CaAgAsS4 (I-4), I-4-type order, 78% pairs of dissimilar atoms / B1WC (remark: doubtful: the cells may differ in a second way, such as a distortion that only some of them made, so their differences needn't come from the stated change) / theoretical energy band gap: 2.2 eV
MnPtTe (R3m), -1.5% axial strain along [1-100] at fixed cross-section / HSE06 hybrid DFT / theoretical energy band gap: 0.0 eV
NiGaO3 (P63/mmc), lattice fixed to that of MnGaO3 / DFT (PBEsol) / theoretical energy band gap: 0.0 eV
Ca2Ag (I4/mmm) / r2SCAN-L / theoretical energy band gap: 0.0 eV
Hf2CN (I41/amd) / HSE06 hybrid DFT / theoretical energy band gap: 0.0 eV
Tl3SeO4F (I4/mcm) / DFT-LDA / theoretical energy band gap: 2.5 eV
Ta4Ir3 (P6/mmm) / HSE06 hybrid DFT / theoretical energy band gap: 0.0 eV
YTaN2O (P4mm), on the lattice of LaTaN2O / WC / theoretical energy band gap: 0.6 eV [measured: unstrained YTaN2O (alloy, Pnma): band gap = 2.1 eV (diffuse reflectance)]
silver(II) hexafluoroantimonate (AgSb2F12) (P-1), +1.6% biaxial strain parallel to (001) / r2SCAN+D4 / theoretical energy band gap: 0.0 eV
In6AlP3As4 (R3m), at 3 gigapascals / HSE06 hybrid DFT / theoretical energy band gap: 0.0 eV
Re2AlGaSi2 (P21/m) / TASK / theoretical energy band gap: 0.7 eV
Lu3BiO6 (R-3) / r2SCAN-L / theoretical energy band gap: 2.9 eV
InGaAl4Se6 (Cm) / HSE06+D3 / theoretical energy band gap: 2.4 eV
Ti2ZrCo3 (P4/mmm) / vdW-DF-cx / theoretical energy band gap: 0.0 eV
SnGeSSe (Pm), +0.75% [100]/[001] shear strain / HSE06 hybrid DFT / theoretical energy band gap: 0.7 eV
Nb3Se (Pm-3n) / HSE06 hybrid DFT / theoretical energy band gap: 0.0 eV
Hf3TiRh4Si4 (Cm) / r2SCAN meta-GGA / theoretical energy band gap: 0.0 eV
potassium hexafluoroantimonate (KSbF6) (R-3), lattice fixed to that of KUF6 / HISS / theoretical energy band gap: 9.0 eV
Mg3MoN4 (C2/m) / HSEsol / theoretical energy band gap: 2.9 eV
Ag8Ga (I4/mmm) / OFR2 / theoretical energy band gap: 0.0 eV
Ni5Cu7 (P3m1) / SOGGA / theoretical energy band gap: 0.0 eV
URuGa (P-62m), ε_[0001] = +2.25%, uniaxial / r2SCAN meta-GGA / theoretical energy band gap: 0.0 eV [measured: unstrained URuGa (ZrNiAl type, P-62m): band gap = 0 eV (a metal, no gap)]
NaPtO6I (P312) / TPSSh / theoretical energy band gap: 3.0 eV
Cu2HgAl2S5 (Cm) / HSE06 hybrid DFT / theoretical energy band gap: 1.7 eV